## hexagonal close-packed zinc
PBEsol results
mean atomic volume: 14.0 A^3/atom
experiment: volume = 15.21 Å³/atom (diffraction)

## GePbC2 in P-4m2
PBEsol results
mean atomic volume: 14.7 A^3/atom

## fluorite-type PtGa2 in Fm-3m
PET-MAD-S 1.6 (machine-learned potential) results
mean atomic volume: 17.5 A^3/atom
experiment: volume = 17.21 Å³/atom (diffraction)

## YNiSb in F-43m, +1.5% uniaxial strain along [001]
LDA results
mean atomic volume: 20.0 A^3/atom
experiment: unstrained YNiSb (F-43m): volume = 20.96 Å³/atom (diffraction)

## LiZnP (lithium zinc phosphide) in F-43m
PBEsol results
mean atomic volume: 15.2 A^3/atom
experiment: volume = 16.08 Å³/atom (diffraction)

## ordered Hg0.5Zn0.5Se in R3m
optB88-vdW results
mean atomic volume: 27.3 A^3/atom

## BAlN2 in R-3m
PET-OMAD-S (machine-learned potential) results
mean atomic volume: 6.8 A^3/atom

## InAl2N3 in I-4m2
PBEsol results
mean atomic volume: 12.0 A^3/atom

## K2NiF4-type potassium tetrafluorozincate
LDA results
mean atomic volume: 14.3 A^3/atom
experiment: volume = 15.42 Å³/atom (diffraction)

## ordered Ge0.5Si0.5C in R3m, +0.8% biaxial strain in the (0001) plane
GFN1-xTB (tight binding) results
mean atomic volume: 12.4 A^3/atom

## Al3PN2 in Cmc21
PBEsol results
mean atomic volume: 13.0 A^3/atom

## fcc aluminum, at 5 GPa
r2SCAN results
mean atomic volume: 15.2 A^3/atom
experiment: Al (Fm-3m) at ambient pressure: volume = 16.60 Å³/atom (diffraction)